1. AgAl2S3I (Cm): MACE-MPA-0 (machine-learned potential) volume 25 Å³/atom
2. chalcopyrite MgGeP₂: SevenNet-0+D3(BJ) (machine-learned potential) volume 22 Å³/atom
3. Pt3Al (Pm-3m): optB86b-vdW volume 15 Å³/atom
4. PdCo₂Sn₄ (R-3m, No. 166): BEEF-vdW volume 20 Å³/atom
5. Ta₆CSb (R-3, No. 148): HSE06 hybrid DFT volume 17 Å³/atom
6. BaSr₃S₄ (Cmmm, No. 65): DFT (PBEsol) volume 28 Å³/atom
7. RbAuS (Cmcm, No. 63): HSE06 hybrid DFT volume 32 Å³/atom [measured: volume 29.63 Å³/atom (diffraction)]
8. Sc2Se3 (Pnma): r2SCAN+rVV10 volume 21 Å³/atom